Computed values

1. Be2Cd2STe3 (space group Pmm2): r2SCAN mean atomic volume 26.1 Å^3/atom
2. Pt6SnPb5 (space group R32), -1.5% equibiaxial strain in (0001): r2SCAN+SOC mean atomic volume 21.4 Å^3/atom
3. VAu7 (space group Fm-3m): HSE06 mean atomic volume 17.6 Å^3/atom
4. TaNbCu3Al3 (space group P4mm), -3% biaxial strain in the (001) plane: HSEsol mean atomic volume 14.0 Å^3/atom
5. BaPbTe2 (space group R3m): r2SCAN mean atomic volume 39.4 Å^3/atom
6. 3C-carborundum (space group F-43m), +1.5% equibiaxial strain in (110): PBEsol+D3 mean atomic volume 10.7 Å^3/atom [observed: unstrained SiC (F-43m): volume 10.35 Å³/atom (diffraction)]
7. MgRh5 (space group P-62m), -1% equibiaxial strain in (0001): PBEsol mean atomic volume 13.7 Å^3/atom
8. Cs2SnF6 (space group P-3m1): optB88-vdW mean atomic volume 19.2 Å^3/atom
9. In4AlP4Sb (space group Imm2), +0.75% uniaxial strain along [010]: r2SCAN+rVV10 mean atomic volume 26.0 Å^3/atom
10. Ta2VIr3Rh3Zn3 (space group Imm2): vdW-DF2 mean atomic volume 15.7 Å^3/atom
11. ZrTa2Al4 (space group I4/mmm): r2SCAN+SOC mean atomic volume 17.4 Å^3/atom
12. Ga2BiAs (space group R3m): PET-OMAD-S (machine-learned potential) mean atomic volume 27.0 Å^3/atom